Computed values

Compound & Space group & System & Theory & Remark & Result & lab value \\
\hline
La$_{2}$S$_{3}$ & No. 62 & - & PBEsol & - & volume per atom 24.1 A^3/atom & volume = 25.78 Å³/atom (diffraction) \\
MnGeO$_{3}$ & No. 51 & - & rVV10 & not the ground state & ΔH$_{f}$ -1.60 eV atom⁻¹ & - \\
Rh$_{2}$SrAs$_{2}$ & No. 139 & - & PBEsol & - & N(E) within ~0.2 eV of E$_{F}$ 0.635 states/eV per atom; arithmetic mean of the Voigt and Reuss shear moduli 34.51 GPa; E$_{Hill}$ 91.36 GPa; single-crystal elastic constant C11 159.5 GPa; single-crystal elastic constant C12 68.87 GPa; single-crystal elastic constant C13 67.00 GPa & - \\
Zr$_{2}$Se & No. 194 & (11$\bar{2}$0) in-plane biaxial strain of +1.5%, no out-of-plane cell relaxation & PET-MAD-S 1.6 (machine-learned potential) & - & lowest q = 0 optical phonon frequency ν$_{opt}$ (minus sign if imaginary) 67.33 cm^-1 & - \\